PET-MAD-S 1.6 (machine-learned potential) run on Bi2 Cu4 Li1 P1 (P4/mmm, No. 123) finished: lowest zone-center optical phonon frequency (negative if imaginary) = -129.8 cm-1
DFT-LDA run on Pd4SiGe3 (P21/m), at 12 GPa finished: electronic density of states near the Fermi level (within about 0.4 eV) = 0.260 states/eV per atom
GGA-PBEsol run on YSc (P-6m2), +1.5% uniaxial strain along [0001], other dimensions held finished: electronic density of states near the Fermi level (within about 0.2 eV) = 1.975 states/eV per atom, mean carrier speed at the Fermi energy = 2.491 10⁵ m/s, strain energy per atom = 1.993 meV per atom, applied uniaxial stress (σ > 0 for tension) = 1.345 GPa
r²SCAN run on gallium monoselenide, sheet finished: EA = 3.58 eV
rev-vdW-DF2 run on manganese thiophosphate (C2/m, No. 12), applied [010]–[100] shear of +3.6% finished: largest local spin magnetic moment μ_spin = 4.152 μ_B, strain energy per atom = 2.617 meV per atom, shear stress τ = 1.182 GPa; vs experimental value: unstrained MnPS3 (C2/m): ordered moment 4.43 μB (for Mn, by neutron diffraction)
PBE+D3 run on LuNaSSe (I41md) finished: theoretical lowest direct bandgap = 1.962 eV
PET-OMAD-S (machine-learned potential) run on Al1 Ga2 N4 Sc1 (Pm, No. 6) finished: lowest zone-center optical phonon frequency (negative if imaginary) = 127.5 cm-1
PBE+D3(BJ) run on W3MoSe8 (Pmm2) finished: atomic volume = 19.8 Å³ per atom
DFT-LDA run on lacunar spinel Mo₄AlS₈ (F4̄3m, No. 216), (001) plane strained biaxially by +0.75% finished: magnetic moment per atom = 0.00 μ_B/atom
LAK run on Hf1 O2 Pb1 S1 (P4/mmm, No. 123) finished: atomic volume = 17.7 Å³ per atom
GGA-PBE run on O3 Si1 Sn1 (Pm3̄m, No. 221) finished: B0 = 203 GPa
r²SCAN run on Cr3 Pb1 (Pm3̄n, No. 223) (remark: doubtful) finished: ΔHf = 0.87 eV per atom